Boltzmann equation in PET-MAD, on a structure that the potential relaxed and DFT didn't predicts that ordered Ga0.5Al0.5F3 [R-3, #148] (temperature: 300) has a wave-like tunneling fraction of κ_L at 300 K from the Boltzmann transport equation with a machine learning potential of 3.23 %, a relative contribution of four-phonon processes to the scattering of heat-carrying modes at 300 K, from the Boltzmann transport equation with a machine-learned potential of 6.4 %, a phonon mean free path at which the normalized cumulative κ_L reaches 0.5 (BTE with an MLFF, T = 300 K) of 20.8 nm, a 300 K lattice thermal conductivity (LTC) along a from the Peierls–Boltzmann equation using a machine-learned potential of 10.06 W/m·K, a phononic thermal conductivity κ_ph parallel to the crystallographic b axis at 300 K from the BTE with a machine learning potential (MLP) of 10.06 W/m·K and a κ_L,c(300 K) from MLIP + phonon BTE of 13.99 W/m·K. Boltzmann equation in PET-MAD, on a structure that the potential relaxed and DFT didn't predicts that CdP2 (cadmium diphosphide) [Pna21, #33] (temperature: 300) has a wave-like tunneling fraction of κ_L at 300 K from the Boltzmann transport equation with a machine learning potential of 1.00 %, a relative contribution of four-phonon processes to the scattering of heat-carrying modes at 300 K, from the Boltzmann transport equation with a machine-learned potential of 7.0 %, a phonon mean free path at which the normalized cumulative κ_L reaches 0.5 (BTE with an MLFF, T = 300 K) of 211.6 nm, a 300 K lattice thermal conductivity (LTC) along a from the Peierls–Boltzmann equation using a machine-learned potential of 7.10 W/m·K, a phononic thermal conductivity κ_ph parallel to the crystallographic b axis at 300 K from the BTE with a machine learning potential (MLP) of 7.25 W/m·K and a κ_L,c(300 K) from MLIP + phonon BTE of 8.15 W/m·K. Experimentally, CdP2 (P43212) has a thermal conductivity of 15 W/(m K) (single crystal, 300 K). Boltzmann equation in PET-MAD, on a structure that the potential relaxed and DFT didn't predicts that BaThTe3 [Pnma, #62] (temperature: 300) has a wave-like tunneling fraction of κ_L at 300 K from the Boltzmann transport equation with a machine learning potential of 13.00 %, a relative contribution of four-phonon processes to the scattering of heat-carrying modes at 300 K, from the Boltzmann transport equation with a machine-learned potential of 14.0 %, a phonon mean free path at which the normalized cumulative κ_L reaches 0.5 (BTE with an MLFF, T = 300 K) of 8.9 nm, a 300 K lattice thermal conductivity (LTC) along a from the Peierls–Boltzmann equation using a machine-learned potential of 0.45 W/m·K, a phononic thermal conductivity κ_ph parallel to the crystallographic b axis at 300 K from the BTE with a machine learning potential (MLP) of 1.22 W/m·K and a κ_L,c(300 K) from MLIP + phonon BTE of 0.43 W/m·K. Boltzmann equation in PET-MAD, on a structure that the potential relaxed and DFT didn't predicts that YPtAsO6 [P312, #149] (temperature: 300) has a wave-like tunneling fraction of κ_L at 300 K from the Boltzmann transport equation with a machine learning potential of 0.97 %, a relative contribution of four-phonon processes to the scattering of heat-carrying modes at 300 K, from the Boltzmann transport equation with a machine-learned potential of 3.0 %, a phonon mean free path at which the normalized cumulative κ_L reaches 0.5 (BTE with an MLFF, T = 300 K) of 55.4 nm, a 300 K lattice thermal conductivity (LTC) along a from the Peierls–Boltzmann equation using a machine-learned potential of 17.72 W/m·K, a phononic thermal conductivity κ_ph parallel to the crystallographic b axis at 300 K from the BTE with a machine learning potential (MLP) of 17.72 W/m·K and a κ_L,c(300 K) from MLIP + phonon BTE of 8.99 W/m·K. Boltzmann equation in PET-MAD, on a structure that the potential relaxed and DFT didn't predicts that BaSn7S8 [Cm, #8] (temperature: 300) has a wave-like tunneling fraction of κ_L at 300 K from the Boltzmann transport equation with a machine learning potential of 23.22 %, a relative contribution of four-phonon processes to the scattering of heat-carrying modes at 300 K, from the Boltzmann transport equation with a machine-learned potential of 11.0 %, a phonon mean free path at which the normalized cumulative κ_L reaches 0.5 (BTE with an MLFF, T = 300 K) of 14.8 nm, a 300 K lattice thermal conductivity (LTC) along a from the Peierls–Boltzmann equation using a machine-learned potential of 1.00 W/m·K, a phononic thermal conductivity κ_ph parallel to the crystallographic b axis at 300 K from the BTE with a machine learning potential (MLP) of 1.29 W/m·K and a κ_L,c(300 K) from MLIP + phonon BTE of 0.46 W/m·K. Boltzmann equation in PET-MAD, on a structure that the potential relaxed and DFT didn't predicts that CdS (cadmium sulfide) [F-43m, #216] (temperature: 300, grain: 50) has a wave-like tunneling fraction of κ_L at 300 K from the Boltzmann transport equation with a machine learning potential of 1.29 %, a relative contribution of four-phonon processes to the scattering of heat-carrying modes at 300 K, from the Boltzmann transport equation with a machine-learned potential of 41.5 %, a phonon mean free path at which the normalized cumulative κ_L reaches 0.5 (BTE with an MLFF, T = 300 K) of 177.5 nm, a 300 K lattice thermal conductivity (LTC) along a from the Peierls–Boltzmann equation using a machine-learned potential of 14.20 W/m·K, a phononic thermal conductivity κ_ph parallel to the crystallographic b axis at 300 K from the BTE with a machine learning potential (MLP) of 14.20 W/m·K and a κ_L,c(300 K) from MLIP + phonon BTE of 14.20 W/m·K. Measurements on CdS (greenockite, P63mc) find a thermal conductivity of 14 W/(m K) (in the basal plane). Measurements on CdS (phase not stated) find a thermal conductivity of 0.2 W/(cm K) (along c, 300 K, lattice part). Boltzmann equation in PET-MAD, on a structure that the potential relaxed and DFT didn't predicts that ordered Cu2Cd0.5Zn0.5O4 [I-4, #82] (temperature: 300) has a wave-like tunneling fraction of κ_L at 300 K from the Boltzmann transport equation with a machine learning potential of 16.70 %, a relative contribution of four-phonon processes to the scattering of heat-carrying modes at 300 K, from the Boltzmann transport equation with a machine-learned potential of 13.5 %, a phonon mean free path at which the normalized cumulative κ_L reaches 0.5 (BTE with an MLFF, T = 300 K) of 11.8 nm, a 300 K lattice thermal conductivity (LTC) along a from the Peierls–Boltzmann equation using a machine-learned potential of 2.66 W/m·K, a phononic thermal conductivity κ_ph parallel to the crystallographic b axis at 300 K from the BTE with a machine learning potential (MLP) of 2.66 W/m·K and a κ_L,c(300 K) from MLIP + phonon BTE of 3.08 W/m·K. Boltzmann equation in PET-MAD, on a structure that the potential relaxed and DFT didn't predicts that PtSe2 [Fd-3m] (temperature: 300) has a wave-like tunneling fraction of κ_L at 300 K from the Boltzmann transport equation with a machine learning potential of 1.02 %, a relative contribution of four-phonon processes to the scattering of heat-carrying modes at 300 K, from the Boltzmann transport equation with a machine-learned potential of 8.4 %, a phonon mean free path at which the normalized cumulative κ_L reaches 0.5 (BTE with an MLFF, T = 300 K) of 208.7 nm, a 300 K lattice thermal conductivity (LTC) along a from the Peierls–Boltzmann equation using a machine-learned potential of 15.52 W/m·K, a phononic thermal conductivity κ_ph parallel to the crystallographic b axis at 300 K from the BTE with a machine learning potential (MLP) of 15.52 W/m·K and a κ_L,c(300 K) from MLIP + phonon BTE of 15.52 W/m·K. Measurements on PtSe2 (P-3m1) find a thermal conductivity of 40.42 W/(m K) (in the basal plane, 59 nm thick flake, from Eg mode, optothermal Raman) and a thermal conductivity of 4.6 W/(m K) (give or take 0.7, along c, at room temperature, by frequency-domain thermoreflectance, on a bulk crystal). Boltzmann equation in PET-OMat, on a structure that the potential relaxed and DFT didn't gives Gd2Si2O7 (gadolinium pyrosilicate) [C2/m, #12] (temperature: 300) a wave-like tunneling fraction of κ_L at 300 K from the Boltzmann transport equation with a machine learning potential of 3.68 %, a relative contribution of four-phonon processes to the scattering of heat-carrying modes at 300 K, from the Boltzmann transport equation with a machine-learned potential of 9.4 %, a phonon mean free path at which the normalized cumulative κ_L reaches 0.5 (BTE with an MLFF, T = 300 K) of 34.1 nm, a 300 K lattice thermal conductivity (LTC) along a from the Peierls–Boltzmann equation using a machine-learned potential of 8.10 W/m·K, a phononic thermal conductivity κ_ph parallel to the crystallographic b axis at 300 K from the BTE with a machine learning potential (MLP) of 4.75 W/m·K and a κ_L,c(300 K) from MLIP + phonon BTE of 6.07 W/m·K. Boltzmann equation in PET-OMat, on a structure that the potential relaxed and DFT didn't gives Mo2O3 (molybdenum(III) oxide) [R-3c, #167] (temperature: 300) a wave-like tunneling fraction of κ_L at 300 K from the Boltzmann transport equation with a machine learning potential of 0.67 %, a relative contribution of four-phonon processes to the scattering of heat-carrying modes at 300 K, from the Boltzmann transport equation with a machine-learned potential of 2.2 %, a phonon mean free path at which the normalized cumulative κ_L reaches 0.5 (BTE with an MLFF, T = 300 K) of 177.9 nm, a 300 K lattice thermal conductivity (LTC) along a from the Peierls–Boltzmann equation using a machine-learned potential of 34.00 W/m·K, a phononic thermal conductivity κ_ph parallel to the crystallographic b axis at 300 K from the BTE with a machine learning potential (MLP) of 34.00 W/m·K and a κ_L,c(300 K) from MLIP + phonon BTE of 34.41 W/m·K. Boltzmann equation in PET-MAD, on a structure that the potential relaxed and DFT didn't gives beta-magnesium arsenide [P-3m1, #164] (temperature: 300) a wave-like tunneling fraction of κ_L at 300 K from the Boltzmann transport equation with a machine learning potential of 7.48 %, a relative contribution of four-phonon processes to the scattering of heat-carrying modes at 300 K, from the Boltzmann transport equation with a machine-learned potential of 12.4 %, a phonon mean free path at which the normalized cumulative κ_L reaches 0.5 (BTE with an MLFF, T = 300 K) of 10.9 nm, a 300 K lattice thermal conductivity (LTC) along a from the Peierls–Boltzmann equation using a machine-learned potential of 2.38 W/m·K, a phononic thermal conductivity κ_ph parallel to the crystallographic b axis at 300 K from the BTE with a machine learning potential (MLP) of 2.38 W/m·K and a κ_L,c(300 K) from MLIP + phonon BTE of 2.46 W/m·K. Boltzmann equation in PET-MAD, on a structure that the potential relaxed and DFT didn't gives Na3Au5S4 [R-3m] (temperature: 300) a wave-like tunneling fraction of κ_L at 300 K from the Boltzmann transport equation with a machine learning potential of 21.00 %, a relative contribution of four-phonon processes to the scattering of heat-carrying modes at 300 K, from the Boltzmann transport equation with a machine-learned potential of 17.0 %, a phonon mean free path at which the normalized cumulative κ_L reaches 0.5 (BTE with an MLFF, T = 300 K) of 9.1 nm, a 300 K lattice thermal conductivity (LTC) along a from the Peierls–Boltzmann equation using a machine-learned potential of 0.71 W/m·K, a phononic thermal conductivity κ_ph parallel to the crystallographic b axis at 300 K from the BTE with a machine learning potential (MLP) of 0.71 W/m·K and a κ_L,c(300 K) from MLIP + phonon BTE of 1.45 W/m·K. Boltzmann equation in PET-MAD, on a structure that the potential relaxed and DFT didn't gives ordered AuIn0.5Al0.5Te2 [I222, #23] (temperature: 300) a wave-like tunneling fraction of κ_L at 300 K from the Boltzmann transport equation with a machine learning potential of 4.37 %, a relative contribution of four-phonon processes to the scattering of heat-carrying modes at 300 K, from the Boltzmann transport equation with a machine-learned potential of 17.0 %, a phonon mean free path at which the normalized cumulative κ_L reaches 0.5 (BTE with an MLFF, T = 300 K) of 23.1 nm, a 300 K lattice thermal conductivity (LTC) along a from the Peierls–Boltzmann equation using a machine-learned potential of 1.42 W/m·K, a phononic thermal conductivity κ_ph parallel to the crystallographic b axis at 300 K from the BTE with a machine learning potential (MLP) of 0.33 W/m·K and a κ_L,c(300 K) from MLIP + phonon BTE of 1.36 W/m·K. Boltzmann equation in PET-MAD, on a structure that the potential relaxed and DFT didn't predicts that Ca2Sn3O8 [R-3m] (temperature: 300) has a wave-like tunneling fraction of κ_L at 300 K from the Boltzmann transport equation with a machine learning potential of 2.27 %, a relative contribution of four-phonon processes to the scattering of heat-carrying modes at 300 K, from the Boltzmann transport equation with a machine-learned potential of 2.4 %, a phonon mean free path at which the normalized cumulative κ_L reaches 0.5 (BTE with an MLFF, T = 300 K) of 67.2 nm, a 300 K lattice thermal conductivity (LTC) along a from the Peierls–Boltzmann equation using a machine-learned potential of 17.63 W/m·K, a phononic thermal conductivity κ_ph parallel to the crystallographic b axis at 300 K from the BTE with a machine learning potential (MLP) of 17.63 W/m·K and a κ_L,c(300 K) from MLIP + phonon BTE of 9.99 W/m·K. Boltzmann equation in PET-MAD, on a structure that the potential relaxed and DFT didn't gives Al2S3 (aluminum sulfide) [Imm2, #44] (temperature: 300) a wave-like tunneling fraction of κ_L at 300 K from the Boltzmann transport equation with a machine learning potential of 0.46 %, a relative contribution of four-phonon processes to the scattering of heat-carrying modes at 300 K, from the Boltzmann transport equation with a machine-learned potential of 9.8 %, a phonon mean free path at which the normalized cumulative κ_L reaches 0.5 (BTE with an MLFF, T = 300 K) of 51.6 nm, a 300 K lattice thermal conductivity (LTC) along a from the Peierls–Boltzmann equation using a machine-learned potential of 28.54 W/m·K, a phononic thermal conductivity κ_ph parallel to the crystallographic b axis at 300 K from the BTE with a machine learning potential (MLP) of 14.20 W/m·K and a κ_L,c(300 K) from MLIP + phonon BTE of 12.19 W/m·K. Boltzmann equation in PET-OMat, on a structure that the potential relaxed and DFT didn't predicts that GdCuO2 [R-3m, #166] (temperature: 300) has a wave-like tunneling fraction of κ_L at 300 K from the Boltzmann transport equation with a machine learning potential of 0.86 %, a relative contribution of four-phonon processes to the scattering of heat-carrying modes at 300 K, from the Boltzmann transport equation with a machine-learned potential of 20.4 %, a phonon mean free path at which the normalized cumulative κ_L reaches 0.5 (BTE with an MLFF, T = 300 K) of 118.0 nm, a 300 K lattice thermal conductivity (LTC) along a from the Peierls–Boltzmann equation using a machine-learned potential of 12.37 W/m·K, a phononic thermal conductivity κ_ph parallel to the crystallographic b axis at 300 K from the BTE with a machine learning potential (MLP) of 12.37 W/m·K and a κ_L,c(300 K) from MLIP + phonon BTE of 16.86 W/m·K. Boltzmann equation in PET-MAD, on a structure that the potential relaxed and DFT didn't gives KAlSi3As2 [R3m, #160] (temperature: 300) a wave-like tunneling fraction of κ_L at 300 K from the Boltzmann transport equation with a machine learning potential of 1.20 %, a relative contribution of four-phonon processes to the scattering of heat-carrying modes at 300 K, from the Boltzmann transport equation with a machine-learned potential of 15.3 %, a phonon mean free path at which the normalized cumulative κ_L reaches 0.5 (BTE with an MLFF, T = 300 K) of 30.9 nm, a 300 K lattice thermal conductivity (LTC) along a from the Peierls–Boltzmann equation using a machine-learned potential of 13.00 W/m·K, a phononic thermal conductivity κ_ph parallel to the crystallographic b axis at 300 K from the BTE with a machine learning potential (MLP) of 13.00 W/m·K and a κ_L,c(300 K) from MLIP + phonon BTE of 2.08 W/m·K. Boltzmann equation in PET-MAD, on a structure that the potential relaxed and DFT didn't predicts that ordered Cu2ZnSn0.5Si0.5Te4 [P-4, #81] (temperature: 300) has a wave-like tunneling fraction of κ_L at 300 K from the Boltzmann transport equation with a machine learning potential of 1.57 %, a relative contribution of four-phonon processes to the scattering of heat-carrying modes at 300 K, from the Boltzmann transport equation with a machine-learned potential of 14.8 %, a phonon mean free path at which the normalized cumulative κ_L reaches 0.5 (BTE with an MLFF, T = 300 K) of 127.9 nm, a 300 K lattice thermal conductivity (LTC) along a from the Peierls–Boltzmann equation using a machine-learned potential of 7.77 W/m·K, a phononic thermal conductivity κ_ph parallel to the crystallographic b axis at 300 K from the BTE with a machine learning potential (MLP) of 7.77 W/m·K and a κ_L,c(300 K) from MLIP + phonon BTE of 7.26 W/m·K. Boltzmann equation in PET-MAD, on a structure that the potential relaxed and DFT didn't predicts that LiZnSCl [R3m, #160] (temperature: 300) has a wave-like tunneling fraction of κ_L at 300 K from the Boltzmann transport equation with a machine learning potential of 0.98 %, a relative contribution of four-phonon processes to the scattering of heat-carrying modes at 300 K, from the Boltzmann transport equation with a machine-learned potential of 14.5 %, a phonon mean free path at which the normalized cumulative κ_L reaches 0.5 (BTE with an MLFF, T = 300 K) of 70.7 nm, a 300 K lattice thermal conductivity (LTC) along a from the Peierls–Boltzmann equation using a machine-learned potential of 14.21 W/m·K, a phononic thermal conductivity κ_ph parallel to the crystallographic b axis at 300 K from the BTE with a machine learning potential (MLP) of 14.21 W/m·K and a κ_L,c(300 K) from MLIP + phonon BTE of 7.29 W/m·K. Boltzmann equation in PET-MAD, on a structure that the potential relaxed and DFT didn't gives Ag2ZnO4 [C2/m] (temperature: 300) a wave-like tunneling fraction of κ_L at 300 K from the Boltzmann transport equation with a machine learning potential of 5.00 %, a relative contribution of four-phonon processes to the scattering of heat-carrying modes at 300 K, from the Boltzmann transport equation with a machine-learned potential of 11.0 %, a phonon mean free path at which the normalized cumulative κ_L reaches 0.5 (BTE with an MLFF, T = 300 K) of 35.0 nm, a 300 K lattice thermal conductivity (LTC) along a from the Peierls–Boltzmann equation using a machine-learned potential of 5.73 W/m·K, a phononic thermal conductivity κ_ph parallel to the crystallographic b axis at 300 K from the BTE with a machine learning potential (MLP) of 9.41 W/m·K and a κ_L,c(300 K) from MLIP + phonon BTE of 9.03 W/m·K. Boltzmann equation in PET-OMat, on a structure that the potential relaxed and DFT didn't gives Ho3TaO7 [P21/c, #14] (temperature: 300) a wave-like tunneling fraction of κ_L at 300 K from the Boltzmann transport equation with a machine learning potential of 28.84 %, a relative contribution of four-phonon processes to the scattering of heat-carrying modes at 300 K, from the Boltzmann transport equation with a machine-learned potential of 4.2 %, a phonon mean free path at which the normalized cumulative κ_L reaches 0.5 (BTE with an MLFF, T = 300 K) of 7.0 nm, a 300 K lattice thermal conductivity (LTC) along a from the Peierls–Boltzmann equation using a machine-learned potential of 1.41 W/m·K, a phononic thermal conductivity κ_ph parallel to the crystallographic b axis at 300 K from the BTE with a machine learning potential (MLP) of 1.70 W/m·K and a κ_L,c(300 K) from MLIP + phonon BTE of 2.58 W/m·K. Boltzmann equation in PET-MAD, on a structure that the potential relaxed and DFT didn't predicts that BiRhSe [P213] (temperature: 300) has a wave-like tunneling fraction of κ_L at 300 K from the Boltzmann transport equation with a machine learning potential of 0.90 %, a relative contribution of four-phonon processes to the scattering of heat-carrying modes at 300 K, from the Boltzmann transport equation with a machine-learned potential of 3.3 %, a phonon mean free path at which the normalized cumulative κ_L reaches 0.5 (BTE with an MLFF, T = 300 K) of 115.0 nm, a 300 K lattice thermal conductivity (LTC) along a from the Peierls–Boltzmann equation using a machine-learned potential of 10.12 W/m·K, a phononic thermal conductivity κ_ph parallel to the crystallographic b axis at 300 K from the BTE with a machine learning potential (MLP) of 10.12 W/m·K and a κ_L,c(300 K) from MLIP + phonon BTE of 10.12 W/m·K. Boltzmann equation in PET-MAD, on a structure that the potential relaxed and DFT didn't gives Rb2LiBi [P63/mmc, #194] (temperature: 300) a wave-like tunneling fraction of κ_L at 300 K from the Boltzmann transport equation with a machine learning potential of 6.47 %, a relative contribution of four-phonon processes to the scattering of heat-carrying modes at 300 K, from the Boltzmann transport equation with a machine-learned potential of 22.5 %, a phonon mean free path at which the normalized cumulative κ_L reaches 0.5 (BTE with an MLFF, T = 300 K) of 8.7 nm, a 300 K lattice thermal conductivity (LTC) along a from the Peierls–Boltzmann equation using a machine-learned potential of 0.81 W/m·K, a phononic thermal conductivity κ_ph parallel to the crystallographic b axis at 300 K from the BTE with a machine learning potential (MLP) of 0.81 W/m·K and a κ_L,c(300 K) from MLIP + phonon BTE of 1.06 W/m·K. Boltzmann equation in PET-MAD, on a structure that the potential relaxed and DFT didn't gives MgS (magnesium sulfide) [F-43m, #216] (temperature: 300, grain: 20) a wave-like tunneling fraction of κ_L at 300 K from the Boltzmann transport equation with a machine learning potential of 0.76 %, a relative contribution of four-phonon processes to the scattering of heat-carrying modes at 300 K, from the Boltzmann transport equation with a machine-learned potential of 11.5 %, a phonon mean free path at which the normalized cumulative κ_L reaches 0.5 (BTE with an MLFF, T = 300 K) of 70.0 nm, a 300 K lattice thermal conductivity (LTC) along a from the Peierls–Boltzmann equation using a machine-learned potential of 47.43 W/m·K, a phononic thermal conductivity κ_ph parallel to the crystallographic b axis at 300 K from the BTE with a machine learning potential (MLP) of 47.43 W/m·K and a κ_L,c(300 K) from MLIP + phonon BTE of 47.43 W/m·K. Boltzmann equation in PET-OMat, on a structure that the potential relaxed and DFT didn't predicts that CsBa2Dy2Cd2As2O4F [I4/mmm] (temperature: 300) has a wave-like tunneling fraction of κ_L at 300 K from the Boltzmann transport equation with a machine learning potential of 7.00 %, a relative contribution of four-phonon processes to the scattering of heat-carrying modes at 300 K, from the Boltzmann transport equation with a machine-learned potential of 7.0 %, a phonon mean free path at which the normalized cumulative κ_L reaches 0.5 (BTE with an MLFF, T = 300 K) of 24.7 nm, a 300 K lattice thermal conductivity (LTC) along a from the Peierls–Boltzmann equation using a machine-learned potential of 3.23 W/m·K, a phononic thermal conductivity κ_ph parallel to the crystallographic b axis at 300 K from the BTE with a machine learning potential (MLP) of 3.23 W/m·K and a κ_L,c(300 K) from MLIP + phonon BTE of 1.17 W/m·K. Boltzmann equation in PET-OMat, on a structure that the potential relaxed and DFT didn't gives GdYH2S2 [P-6m2] (temperature: 300) a wave-like tunneling fraction of κ_L at 300 K from the Boltzmann transport equation with a machine learning potential of 0.47 %, a relative contribution of four-phonon processes to the scattering of heat-carrying modes at 300 K, from the Boltzmann transport equation with a machine-learned potential of 5.8 %, a phonon mean free path at which the normalized cumulative κ_L reaches 0.5 (BTE with an MLFF, T = 300 K) of 29.0 nm, a 300 K lattice thermal conductivity (LTC) along a from the Peierls–Boltzmann equation using a machine-learned potential of 12.17 W/m·K, a phononic thermal conductivity κ_ph parallel to the crystallographic b axis at 300 K from the BTE with a machine learning potential (MLP) of 12.17 W/m·K and a κ_L,c(300 K) from MLIP + phonon BTE of 6.81 W/m·K. Boltzmann equation in PET-MAD, on a structure that the potential relaxed and DFT didn't predicts that ZnAs (zinc monoarsenide) [Pbca, #61] (temperature: 300) has a wave-like tunneling fraction of κ_L at 300 K from the Boltzmann transport equation with a machine learning potential of 5.95 %, a relative contribution of four-phonon processes to the scattering of heat-carrying modes at 300 K, from the Boltzmann transport equation with a machine-learned potential of 8.8 %, a phonon mean free path at which the normalized cumulative κ_L reaches 0.5 (BTE with an MLFF, T = 300 K) of 62.0 nm, a 300 K lattice thermal conductivity (LTC) along a from the Peierls–Boltzmann equation using a machine-learned potential of 2.90 W/m·K, a phononic thermal conductivity κ_ph parallel to the crystallographic b axis at 300 K from the BTE with a machine learning potential (MLP) of 3.61 W/m·K and a κ_L,c(300 K) from MLIP + phonon BTE of 3.50 W/m·K. Experiment gives it a thermal conductivity of 2 W/(m K) (295 K, total conductivity measured at 2-400 K). Boltzmann equation in PET-MAD, on a structure that the potential relaxed and DFT didn't predicts that ZnGaSi5As3 [Imm2, #44] (temperature: 300) has a wave-like tunneling fraction of κ_L at 300 K from the Boltzmann transport equation with a machine learning potential of 0.42 %, a relative contribution of four-phonon processes to the scattering of heat-carrying modes at 300 K, from the Boltzmann transport equation with a machine-learned potential of 8.0 %, a phonon mean free path at which the normalized cumulative κ_L reaches 0.5 (BTE with an MLFF, T = 300 K) of 103.9 nm, a 300 K lattice thermal conductivity (LTC) along a from the Peierls–Boltzmann equation using a machine-learned potential of 22.91 W/m·K, a phononic thermal conductivity κ_ph parallel to the crystallographic b axis at 300 K from the BTE with a machine learning potential (MLP) of 23.38 W/m·K and a κ_L,c(300 K) from MLIP + phonon BTE of 10.00 W/m·K. Boltzmann equation in PET-MAD, on a structure that the potential relaxed and DFT didn't gives LiNbOF4 [P4/n] (temperature: 300) a wave-like tunneling fraction of κ_L at 300 K from the Boltzmann transport equation with a machine learning potential of 16.20 %, a relative contribution of four-phonon processes to the scattering of heat-carrying modes at 300 K, from the Boltzmann transport equation with a machine-learned potential of 19.7 %, a phonon mean free path at which the normalized cumulative κ_L reaches 0.5 (BTE with an MLFF, T = 300 K) of 4.3 nm, a 300 K lattice thermal conductivity (LTC) along a from the Peierls–Boltzmann equation using a machine-learned potential of 1.37 W/m·K, a phononic thermal conductivity κ_ph parallel to the crystallographic b axis at 300 K from the BTE with a machine learning potential (MLP) of 1.37 W/m·K and a κ_L,c(300 K) from MLIP + phonon BTE of 4.21 W/m·K. Boltzmann equation in PET-MAD, on a structure that the potential relaxed and DFT didn't gives PtHfO4 [Cmmm, #65] (temperature: 300) a wave-like tunneling fraction of κ_L at 300 K from the Boltzmann transport equation with a machine learning potential of 0.30 %, a relative contribution of four-phonon processes to the scattering of heat-carrying modes at 300 K, from the Boltzmann transport equation with a machine-learned potential of 4.6 %, a phonon mean free path at which the normalized cumulative κ_L reaches 0.5 (BTE with an MLFF, T = 300 K) of 105.8 nm, a 300 K lattice thermal conductivity (LTC) along a from the Peierls–Boltzmann equation using a machine-learned potential of 35.70 W/m·K, a phononic thermal conductivity κ_ph parallel to the crystallographic b axis at 300 K from the BTE with a machine learning potential (MLP) of 26.87 W/m·K and a κ_L,c(300 K) from MLIP + phonon BTE of 64.54 W/m·K. Boltzmann equation in PET-MAD, on a structure that the potential relaxed and DFT didn't predicts that Cs4Mg3Br4Cl6 [Cmce, #64] (temperature: 300) has a wave-like tunneling fraction of κ_L at 300 K from the Boltzmann transport equation with a machine learning potential of 46.04 %, a relative contribution of four-phonon processes to the scattering of heat-carrying modes at 300 K, from the Boltzmann transport equation with a machine-learned potential of 17.0 %, a phonon mean free path at which the normalized cumulative κ_L reaches 0.5 (BTE with an MLFF, T = 300 K) of 5.1 nm, a 300 K lattice thermal conductivity (LTC) along a from the Peierls–Boltzmann equation using a machine-learned potential of 0.46 W/m·K, a phononic thermal conductivity κ_ph parallel to the crystallographic b axis at 300 K from the BTE with a machine learning potential (MLP) of 0.24 W/m·K and a κ_L,c(300 K) from MLIP + phonon BTE of 0.37 W/m·K. Boltzmann equation in PET-MAD, on a structure that the potential relaxed and DFT didn't gives AgAlSe2 (silver aluminum selenide) [P21/c, #14] (temperature: 300) a wave-like tunneling fraction of κ_L at 300 K from the Boltzmann transport equation with a machine learning potential of 42.82 %, a relative contribution of four-phonon processes to the scattering of heat-carrying modes at 300 K, from the Boltzmann transport equation with a machine-learned potential of 21.0 %, a phonon mean free path at which the normalized cumulative κ_L reaches 0.5 (BTE with an MLFF, T = 300 K) of 5.6 nm, a 300 K lattice thermal conductivity (LTC) along a from the Peierls–Boltzmann equation using a machine-learned potential of 0.47 W/m·K, a phononic thermal conductivity κ_ph parallel to the crystallographic b axis at 300 K from the BTE with a machine learning potential (MLP) of 0.39 W/m·K and a κ_L,c(300 K) from MLIP + phonon BTE of 0.39 W/m·K.